Simulation summary

With r2SCAN, we obtain for Zr2Cd3 (I4/mmm) a density of 8.07 g/cm³, an energy above competing phases of 2 meV/atom, a cohesive energy of 3.06 eV/atom and a states at Fermi level of 0.53 per eV per atom.
Calculations on CrAl3C3 (P63/mmc) (compare: mixture) with PBEsol yield a volume in PBEsol of 10.56 Å³ per atom, a formation energy in PBEsol of 0.057 eV per atom and a largest moment on an atom in PBEsol of 2.22 μB.
Calculations on Ca2TaSbO7 (P-4m2) with r2SCAN yield a net magnetic moment of 0.00 μB/atom.
Calculations on Ba3Bi4O12 (Im-3m) with r2SCAN yield a formation energy of -1.74 eV/atom.
With r2SCAN, we obtain for Ti7MoN8 (P-43m) a formation energy of -1.74 eV/atom.
Calculations on Lu2Mn2O7 (Fd-3m) with r²SCAN+U yield a shear modulus of 126 GPa and a Young's modulus of 317 GPa.
With an optimally tuned hybrid (PBE-based), we obtain for HfSiO4 (I41/amd) a tuned share of exact exchange at short range of 31.9 % and a spread of the Wannier function that it's tuned on of 0.97 Å².
With r2SCAN, we obtain for NaCaScGeO5 (Cmme) a net magnetic moment of 0.00 μB/atom.
Calculations on Hf15N16 (Im-3m) with r²SCAN+rVV10 yield a volume of 11.8 Å³/atom.
With r2SCAN, we obtain for K2AlF5 (P4/mmm) a bulk modulus of 31 GPa.
Calculations on Si9O17 (Immm) with HSE06 yield a calculated band gap of 6.89 eV.
Calculations on Ca2FeAlO5 (P21/m) with r²SCAN+U yield a largest atomic moment of 3.96 μB, a magnetisation of 0.00 T and a lead of parallel spins over the best other order of -10 meV per magnetic atom.
With r²SCAN+rVV10, we obtain for KPdVO4 (P4/n) a volume of 16.7 Å³/atom.
With r2SCAN, we obtain for AlZrNbO6 (P321) a net magnetic moment of 0.00 μB/atom.
With r2SCAN, we obtain for SrTa2O6 (Pbcn) a volume of 13.4 Å³/atom. Measurements on SrTa2O6 (Pnma) find a volume of 13.12 Å³/atom (diffraction).
Calculations on interstitial He in Hf2Ta4Rh5Ir2Sb7 (C2) with MS2 (remark: in a cell of 20 atoms) yield a binding energy of one added He atom of -0.58 eV and a volume that one added He atom takes up of 2.2 Å³.